Compound & Space group & Case & Functional & Remark & Result & measured \\
\hline
cesium silver telluride CsAgTe3 & No. 15 & - & strained cells' stresses (r²SCAN+rVV10) & - & longitudinal modulus, as AMSET was given it 27 GPa & - \\
lithium yttrium aluminum oxide LiY2AlO & No. 123 & (211) face & DFT (r2SCAN) & - & work function 2.99 eV & - \\
rubidium manganese chloride Rb6Mn3Cl14 & No. 143 & - & r²SCAN+U & the magnetic order is undecided & largest atomic moment 4.33 μB; magnetisation 0.20 T; lead of parallel spins over the best other order 0.0 meV per magnetic atom & - \\
strontium tantalum nitride Sr2TaN3 & No. 15 & - & hybrid DFT (HSE06) & - & theoretical least direct gap 3.56 eV & - \\
sarcopside Fe3(PO4)2 & No. 14 & - & r²SCAN+U & - & free path beyond which half of the heat is carried at 300 K by the Boltzmann equation in r2SCAN+U 31.4 nm; share of the heat-carrying phonons' scattering that is by four-phonon collisions at 300 K by the Boltzmann equation in r2SCAN+U 8.5 % & - \\
rubidium tin oxide Rb2Sn2O3 & No. 199 & - & r²SCAN+rVV10 & - & lattice thermal conductivity along a at 300 K by the Boltzmann equation in r2SCAN 1.35 W/(m K); lattice thermal conductivity along b at 300 K by the Boltzmann equation in r2SCAN 1.35 W/(m K); lattice thermal conductivity along c at 300 K by the Boltzmann equation in r2SCAN 1.35 W/(m K); free path beyond which half of the heat is carried at 300 K by the Boltzmann equation in r2SCAN 25.8 nm; mean lattice thermal conductivity with one isotope of each element at 300 K by the Boltzmann equation in r2SCAN 1.35 W/(m K); share of the heat-carrying phonons' scattering that is by four-phonon collisions at 300 K by the Boltzmann equation in r2SCAN 12.9 % & - \\
Y2HgO4 & P-3m1 & - & DFT (r2SCAN) & - & bulk modulus 121 GPa & - \\
thallium copper hafnium sulfide Tl2Cu2HfS4 & No. 12 & - & DFT (r2SCAN) & - & net moment 0.00 μB/atom & - \\
Cu6TaNbS8 & P-4m2 & - & DFT (r2SCAN) & - & lattice thermal conductivity along a at 300 K by the Boltzmann equation in r2SCAN 4.04 W/(m K); lattice thermal conductivity along b at 300 K by the Boltzmann equation in r2SCAN 4.04 W/(m K); lattice thermal conductivity along c at 300 K by the Boltzmann equation in r2SCAN 4.14 W/(m K); free path beyond which half of the heat is carried at 300 K by the Boltzmann equation in r2SCAN 52.6 nm; mean lattice thermal conductivity with one isotope of each element at 300 K by the Boltzmann equation in r2SCAN 4.10 W/(m K); share of the heat-carrying phonons' scattering that is by four-phonon collisions at 300 K by the Boltzmann equation in r2SCAN 9.3 % & - \\
intermetallic Pd2Al13 & No. 87 & - & DFT (r2SCAN) & - & mean ε2 of the transitions between bands from 800 to 2500 nm 95.6; mean absorption of a small sphere in water from 700 to 1350 nm 1.63 μm² per μm³; mean absorption of a small sphere in water from 400 to 700 nm 6.5 μm² per μm³ & - \\
Au2O(SeO3)2 & No. 32 & - & hybrid DFT (HSE06) & - & theoretical least direct gap 3.00 eV & - \\
intermetallic Sr2ZnAl & No. 160 & - & r²SCAN+rVV10 & the magnetic order is undecided & net moment 0.04 μB/atom & - \\
CaGdAlO4 & Aem2 & - & DFT (r2SCAN) & - & bulk modulus 166 GPa & - \\
tavorite V(PO4)F & - & - & r²SCAN+U & the magnetic order is undecided & largest atomic moment 0.82 μB; magnetisation 0.14 T; lead of parallel spins over the best other order 0.0 meV per magnetic atom & - \\
strontium gallium nitride Sr3Ga3N5 & No. 15 & (100) face & DFT (r2SCAN) & - & surface energy 0.75 J/m2 & - \\
nickel gallium germanide NiGaGe & No. 216 & - & DFT (r2SCAN) & - & theoretical band gap 0.00 eV & - \\
chromium nitride CrN2 & No. 194 & (10-13) face, nonmagnetic calculation & DFT (r2SCAN) & - & surface energy 2.68 J/m2 & - \\
La2O2(SO4) & No. 15 & - & r²SCAN+rVV10 & - & net moment 0.00 μB/atom & - \\
silver chromium oxide Ag2CrO2 & No. 164 & - & hybrid DFT (HSE06) & - & energy of formation -1.22 eV/atom & - \\
intermetallic HoTl & No. 221 & - & DFT (r2SCAN) & - & phonon-limited resistivity at 300 K 33.4 μΩ cm & - \\
scheelite SrWO4 & I41/a & - & hybrid DFT (HSE06) & - & volume 14.8 Å³/atom & - \\
lanthanum silver magnesium fluoride LaAgMg2F8 & No. 139 & (212) face & DFT (r2SCAN) & perhaps lowered by a distortion & surface energy 0.23 J/m2 & - \\
h-BN & No. 194 & - & r²SCAN+rVV10 & - & lattice thermal conductivity along a at 300 K by the Boltzmann equation in r2SCAN 295.76 W/(m K); lattice thermal conductivity along b at 300 K by the Boltzmann equation in r2SCAN 295.76 W/(m K); lattice thermal conductivity along c at 300 K by the Boltzmann equation in r2SCAN 6.08 W/(m K); free path beyond which half of the heat is carried at 300 K by the Boltzmann equation in r2SCAN 77.5 nm; mean lattice thermal conductivity with one isotope of each element at 300 K by the Boltzmann equation in r2SCAN 252.12 W/(m K); share of the heat-carrying phonons' scattering that is by four-phonon collisions at 300 K by the Boltzmann equation in r2SCAN 9.0 % & thermal conductivity 400 W/(m K) (hexagonal, in the basal plane, 298 K, bulk, approximate), thermal conductivity 4.8 W/(m K) (along c, 295 K, time-domain thermoreflectance) \\
zirconium nitride Zr2N & No. 136 & (110) face & DFT (r2SCAN) & - & work function 3.32 eV & - \\